{"compound": "CsCuC2", "space_group": "P4/mmm, #123", "method": "SG4", "remark": "doubtful", "hole mass (harmonic mean over directions) [m_e]": 0.956}
{"compound": "Pb3Ga3Ge2SbO14", "space_group": "P321, #150", "method": "DFT-PBEsol", "elastic constant C13 [GPa]": 79.81, "elastic constant C33 [GPa]": 183.1, "elastic constant C44 [GPa]": 41.78, "Poisson's ratio (Hill average)": 0.338, "longitudinal speed of sound in a polycrystal [km/s]": 4.728, "transverse speed of sound in a polycrystal [km/s]": 2.341}
{"compound": "Cs2GeCl5Br", "space_group": "I4mm", "system": "-0.8% uniaxial strain along [110]", "method": "PET-OMat-S (machine-learned potential)", "volume [Å³/atom]": 33.9}
{"compound": "Sc2TiS4", "space_group": "Cmmm, #65", "method": "DFT-HSE06", "remark": "doubtful: a missing or small moment may come from starting with too little spin, or none", "density of states within about 0.2 eV of the Fermi level [states/eV per atom]": 0.355}
{"compound": "SnGeMnTe4", "space_group": "Cm, #8", "method": "DFT-HSE06", "net moment [μB/atom]": 0.59}
{"compound": "CaSrGaSi", "space_group": "Amm2, #38", "method": "vdW-DF", "volume [Å³/atom]": 28.6}
{"compound": "K2NiF4-type Ba2SnO4", "system": "uniaxially strained by +4.5% along [100], zero transverse strain", "method": "DFT-HSE06", "theoretical smallest direct gap [eV]": 4.367}
{"compound": "ordered LaSc0.5In0.5N2", "space_group": "P4/mmm, #123", "method": "DFT-PBEsol", "energy of formation [eV/atom]": -0.96}
{"compound": "Ta3Cr", "space_group": "P4/mmm, #123", "system": "+1% (100) biaxial strain", "method": "DFT-HSE06", "theoretical band gap [eV]": 0.00}
{"compound": "gray As", "space_group": "R-3m, #166", "system": "-2% axial strain in the [11-20] direction", "method": "HSE06+D3(BJ)", "volume [Å³/atom]": 20.0, "observed": "unstrained As (R-3m): volume 21.33 Å³/atom (78 K, diffraction)"}
{"compound": "Ta2Nb2NiPd", "space_group": "P4mm", "method": "DFT-HSE06", "volume [Å³/atom]": 16.1}
{"compound": "GaBNP", "space_group": "P3m1, #156", "system": "-1.5% (10-10) biaxial strain", "method": "DFT-HSE06", "theoretical smallest direct gap [eV]": 1.475}
{"compound": "Ba3In4O9", "space_group": "R32, #155", "method": "DFT-r2SCAN", "lattice constant a [Å]": 5.910, "lattice constant c [Å]": 24.47, "density [g/cm³]": 6.832, "mean distance to the nearest neighbour [Å]": 2.252, "mean distance from Ba to its 3 nearest neighbours [Å]": 2.722}
{"compound": "Pb2CdS3", "space_group": "Immm, #71", "system": "+4.5% (001) biaxial strain", "method": "DFT-PBEsol", "lowest optical phonon at the zone centre (negative if imaginary) [cm⁻¹]": -88.59}
{"compound": "CsGaS2", "space_group": "C2", "system": "on the lattice of CsGaSe2", "method": "DFT-PBEsol", "theoretical smallest direct gap [eV]": 2.855}
{"compound": "SrCaO2", "space_group": "I41/amd", "method": "DFT-PBEsol", "lowest optical phonon at the zone centre (negative if imaginary) [cm⁻¹]": 141.2, "mean lattice thermal conductivity at 300 K [W/(m K)]": 6.357, "lattice thermal conductivity across the c axis at 300 K [W/(m K)]": 6.331, "lattice thermal conductivity along the c axis at 300 K [W/(m K)]": 6.410, "mean lattice thermal conductivity at 300 K with a single isotope of each element [W/(m K)]": 6.373, "mean electronic relative permittivity": 3.877}
{"compound": "TiTaC", "space_group": "P21/m, #11", "method": "vdW-DF2", "volume [Å³/atom]": 14.2}
{"compound": "Cu2CdGeS2Te2", "space_group": "C2, #5", "method": "SOGGA", "volume [Å³/atom]": 23.0}
{"compound": "Ba2CdSeO6", "space_group": "Fm-3m, #225", "method": "mBEEF", "mean electron mass [m_e]": 0.19}
{"compound": "NiPSe3", "space_group": "C2/m, #12", "system": "+2.4% (001) biaxial strain", "method": "r²SCAN+rVV10", "remark": "not the ground state", "net moment [μB/atom]": 0.40}
{"compound": "Ru2Pt", "space_group": "P-6m2, #187", "method": "HSEsol", "lowest optical phonon at the zone centre (negative if imaginary) [cm⁻¹]": 62.15}
{"compound": "SrRu2As2", "space_group": "I4/mmm, #139", "method": "DFT (LDA)", "volume [Å³/atom]": 18.5}
{"compound": "PtPd6Au", "space_group": "Fm-3m, #225", "method": "DFT (LDA)", "density of states within about 0.2 eV of the Fermi level [states/eV per atom]": 1.690}
{"compound": "YPdZnSi2", "space_group": "I-4m2", "method": "DFT-PBEsol", "elastic constant C33 [GPa]": 231.8, "elastic constant C44 [GPa]": 87.69, "Drude plasma energy (mean over directions) [eV]": 4.360, "Drude plasma energy (in the basal plane) [eV]": 4.551, "Drude plasma energy (along c) [eV]": 3.951, "resistivity times mean free path, ρλ (mean over directions) [10⁻¹⁶ Ω m²]": 20.54}